Ti2GaN MAX phase | r²SCAN | calculated Eg: 0.0 eV
Mg3ZnTe4 [I-42m] | HSE | calculated Eg: 2.9 eV
SrSiTeO6 [P312] | HSE | calculated Eg: 5.4 eV
Dy3Cu2Ga3 [Cmcm] | r²SCAN (remark: 4f levels left out) | calculated Eg: 0.0 eV
SrCaS2 [P4/mmm] | r²SCAN | calculated Eg: 2.9 eV
Rb2US4 [I4/mmm] | HSE | calculated Eg: 1.4 eV
Sr2CdWO6 [P2_1/c] | HSE | calculated Eg: 4.7 eV
Ca2Cl3F [Ibam] | HSE | calculated Eg: 6.2 eV
NaCuSe2 [Pnnm] | HSE | calculated Eg: 0.9 eV
Ti6In2O [Fm-3m] | r²SCAN | calculated Eg: 0.2 eV
La4Bi2O9 [P1] | r²SCAN | calculated Eg: 2.9 eV
SrNb2O6 [Pbcn] | HSE | calculated Eg: 5.4 eV; vs measured: SrNb2O6 (P21/c): band gap = 4.18 eV (powder, UV-vis diffuse reflectance absorption edge)
La16Mo7TeO48 [Cm] | HSEsol | calculated Eg: 4.5 eV
chalcopyrite copper gallium diselenide | DD-RSH-CAM with spin-orbit coupling | calculated Eg: 1.8 eV; vs measured: band gap = 1.68 eV (chalcopyrite)
yellow-phase cesium tin iodide [Pnma] | HSE06+D3 | calculated Eg: 2.6 eV
lithium thioindate [Pna2_1] | DD-r²SCANH with spin-orbit coupling | calculated Eg: 4.0 eV; vs measured: band gap = 3.57 eV (orthorhombic wurtzite-type (beta-NaFeO2 type), single crystal, 300 K, optical absorption edge)